First-principles data

| formula | symmetry | theory | volume of the MLFF-optimized structure without DFT optimization [Å³ per atom] | MLIP formation energy (MLIP-relaxed structure, no DFT relaxation) [eV atom⁻¹] | MLP-predicted formation energy with respect to competing phases for a structure relaxed by the MLP only, without DFT [meV per atom] | lab value |
|---|---|---|---|---|---|---|
| BaLa₂Pt₂B₂ON₂ | I4/mmm, No. 139 | a learned potential, on a structure that the potential relaxed and DFT didn't | 15.51 | -1.475 | 100 | - |
| Tm₆Ni₁₆Si₇ | Fm3̄m, No. 225 | a learned potential, on a structure that the potential relaxed and DFT didn't | 13.51 | -0.702 | 0.0 | - |
| Zr2BeGe3Se | P4/nmm | a learned potential, on a structure that the potential relaxed and DFT didn't | 16.92 | -0.784 | 46 | - |
| Ga3Hf2Ti4N4 | P-6m2 | a learned potential, on a structure that the potential relaxed and DFT didn't | 13.14 | -1.307 | 57 | - |
| CdGeO₃ | Pnma, No. 62 | a learned potential, on a structure that the potential relaxed and DFT didn't | 10.05 | -1.696 | 77 | CdGeO3 (C2/c): volume 12.98 Å³/atom (diffraction) |
| GaTi₄O₃ | P3̄m1, No. 164 | a learned potential, on a structure that the potential relaxed and DFT didn't | 12.91 | -1.910 | 296 | - |
| CsV₇Mo₂Sn₇Sb₄ | Cmmm, No. 65 | a learned potential, on a structure that the potential relaxed and DFT didn't | 22.81 | -0.196 | 35 | - |
| Mn₈Pd₁₅Ge₈P | F4̄3m, No. 216 | a learned potential, on a structure that the potential relaxed and DFT didn't | 14.64 | -0.424 | 98 | - |
| Hf₂₆Mo₆N₃₁ | Pm3̄m, No. 221 | a learned potential, on a structure that the potential relaxed and DFT didn't | 11.40 | -1.604 | 60 | - |
| Ti8Tl3N4 | P-3 | a learned potential, on a structure that the potential relaxed and DFT didn't | 14.96 | -0.978 | 124 | - |
| Zn3Zr4N8 | P3m1 | a learned potential, on a structure that the potential relaxed and DFT didn't | 13.10 | -0.793 | 321 | - |
| Zr₂NbP | P4₂/n, No. 86 | a learned potential, on a structure that the potential relaxed and DFT didn't | 18.20 | -0.796 | 123 | - |
| CaRhAs2 | P4/nmm | a learned potential, on a structure that the potential relaxed and DFT didn't | 19.58 | -0.811 | 95 | - |
| Zr₄Pb₂C₂N | P3̄m1, No. 164 | a learned potential, on a structure that the potential relaxed and DFT didn't | 16.86 | -0.964 | 84 | - |
| Pd2InAl | P4/mmm | a learned potential, on a structure that the potential relaxed and DFT didn't | 15.46 | -0.786 | 13 | - |
| Zr₆SeS₂ | P6₃/mcm, No. 193 | a learned potential, on a structure that the potential relaxed and DFT didn't | 20.42 | -1.166 | 39 | - |
| Ta2O5 | C2/m | a learned potential, on a structure that the potential relaxed and DFT didn't | 12.27 | -3.019 | 67 | Ta2O5 (Pmmm): volume 12.73 Å³/atom (diffraction); Ta2O5 (β, orthorhombic): formation enthalpy -2047.3 kJ/mol, or -3.0313 eV/atom |
| ZnAlPS | R3m, No. 160 | a learned potential, on a structure that the potential relaxed and DFT didn't | 19.93 | -0.902 | -5 | - |
| NaMnAlO₄ | Pmmn, No. 59 | a learned potential, on a structure that the potential relaxed and DFT didn't | 10.94 | -2.511 | -3 | - |
| Ta₄Se₉Br₄ | P4/nmm, No. 129 | a learned potential, on a structure that the potential relaxed and DFT didn't | 27.04 | -0.743 | 120 | - |
| Mn₃MoO₆ | R3, No. 146 | a learned potential, on a structure that the potential relaxed and DFT didn't | 11.30 | -2.061 | 40 | - |
| PbHf₂₄Si₇O₆₄ | C222, No. 21 | a learned potential, on a structure that the potential relaxed and DFT didn't | 10.58 | -3.618 | 58 | - |
| Ba₅Ru₈O₂₆ | C2/m, No. 12 | a learned potential, on a structure that the potential relaxed and DFT didn't | 16.29 | -1.515 | 70 | - |
| K₃Au₄Te₄ | Pbam, No. 55 | a learned potential, on a structure that the potential relaxed and DFT didn't | 29.69 | -0.502 | 52 | - |
| Zn₂Ta₂O₇ | P1̄, No. 2 | a learned potential, on a structure that the potential relaxed and DFT didn't | 12.39 | -2.643 | 4 | - |
| Mg₃ReN₄ | I4/mmm, No. 139 | a learned potential, on a structure that the potential relaxed and DFT didn't | 9.72 | -0.550 | 90 | - |
| LaTa₈C₈ | Cmmm, No. 65 | a learned potential, on a structure that the potential relaxed and DFT didn't | 13.78 | -0.547 | 146 | - |
| La₂Hf₃Nb₂N₇ | R3m, No. 160 | a learned potential, on a structure that the potential relaxed and DFT didn't | 12.65 | -1.563 | 68 | - |
| FeAlB₆ | Pmmn, No. 59 | a learned potential, on a structure that the potential relaxed and DFT didn't | 7.76 | -0.021 | 100 | - |
| PdPtIn₂ | Cmcm, No. 63 | a learned potential, on a structure that the potential relaxed and DFT didn't | 17.77 | -0.534 | 47 | - |
| KBa₂BiSe | Pnma, No. 62 | a learned potential, on a structure that the potential relaxed and DFT didn't | 42.29 | -1.361 | 114 | - |
| CdSeO₄ | I4̄, No. 82 | a learned potential, on a structure that the potential relaxed and DFT didn't | 15.67 | -1.002 | 93 | CdSeO4 (phase not stated): formation enthalpy -633 kJ/mol (single crystal, 298 K) |